Computed values

Fe₃ScO₆ [Pna2₁, no. 33] by DFT (r2SCAN) => ΔEf -2.17 eV/atom
Fe₂VAl [Cmcm, no. 63] by DFT (r2SCAN) => ΔEf -0.22 eV/atom
GdNi₄P₂ [P4₂/mnm, no. 136] by r2SCAN+rVV10 => ΔEf -0.85 eV/atom
gadolinium(II) chloride [R3m, no. 160] by r2SCAN+D4 => ΔEf -2.42 eV/atom
Ba₃CdIn₂O₅S₂ [I4̄m2, no. 119] by DFT (r2SCAN) => ΔEf -2.12 eV/atom
CsFeNbO₄ [I4̄, no. 82] by r2SCAN+rVV10 => ΔEf -2.26 eV/atom
Na₂FeRhO₄ [R3̄m, no. 166] by r2SCAN+U => ΔEf -1.61 eV/atom
K₂LiBO₃ [C2, no. 5] by DFT (PBE) => ΔEf -2.05 eV/atom
La2Co2O5 [Ima2] by hybrid DFT (HSE06) => ΔEf -2.58 eV/atom
LiCoF₄ [Cc, no. 9] by DFT (r2SCAN) => ΔEf -2.51 eV/atom
Ra₂MnReO₆ [R3̄m, no. 166] by DFT (r2SCAN) => ΔEf -2.41 eV/atom
GeIrS [P2₁, no. 4] by DFT (r2SCAN) => ΔEf -0.55 eV/atom
CaZn₂P₂ [P3̄m1, no. 164] by DFT (r2SCAN) => ΔEf -0.85 eV/atom
CsNaZrS₃ [Cmcm, no. 63] by r2SCAN+rVV10 => ΔEf -1.72 eV/atom
HfFe₆Ge₆ [P6/mmm, no. 191] by DFT (r2SCAN) => ΔEf -0.17 eV/atom
Lu₂Sc₃Cu₅Ge₅ [R3m, no. 160] by DFT (r2SCAN) => ΔEf -0.68 eV/atom
filled skutterudite YFe₄P₁₂ by DFT (r2SCAN) => ΔEf -0.54 eV/atom
DyPd₂Si [Pnma, no. 62] by DFT (PBE) => ΔEf -0.98 eV/atom
PrAlO3 [R-3c] by DFT (PBE) => ΔEf -3.20 eV/atom
Eu3Br5Cl [Imm2] by r2SCAN+rVV10 => ΔEf -2.38 eV/atom
Tl₄SnSBr₄ [Pm, no. 6] by r2SCAN+rVV10 => ΔEf -0.81 eV/atom
orthorhombic barium dichloride [Pnma, no. 62] by r2SCAN+rVV10 => ΔEf -3.03 eV/atom [measured: formation enthalpy = -855 kJ/mol (298 K)]
cubic perovskite SrNbO₃ by DFT (r2SCAN) => ΔEf -3.09 eV/atom
LaRuRhAs₂ [I4̄m2, no. 119] by DFT (r2SCAN) => ΔEf -0.94 eV/atom
BaSrAuAs [F4̄3m, no. 216] by DFT (PBE) => ΔEf -0.96 eV/atom
PbFCl-type calcium fluoride bromide [P4/nmm, no. 129] by DFT (r2SCAN) => ΔEf -3.30 eV/atom
Na₄SI₂ [P3̄m1, no. 164] by HSEsol => ΔEf -1.20 eV/atom
KFeO2 [Pna21] by r2SCAN+U => ΔEf -1.79 eV/atom [measured: KFeO2 (Pbca): formation enthalpy = -691 kJ/mol, or -1.79 eV/atom (298 K, thermochemical tables)]
NiCoMnSe₃ [Cc, no. 9] by DFT (r2SCAN) => ΔEf -0.47 eV/atom
Ca4OCl6 [P63mc] by DFT (r2SCAN) => ΔEf -2.85 eV/atom
AgIn₂PSe₂ [I4̄m2, no. 119] by DFT (r2SCAN) => ΔEf -0.48 eV/atom
CeAu₄Bi [P6₃mc, no. 186] by DFT (r2SCAN) => ΔEf -0.46 eV/atom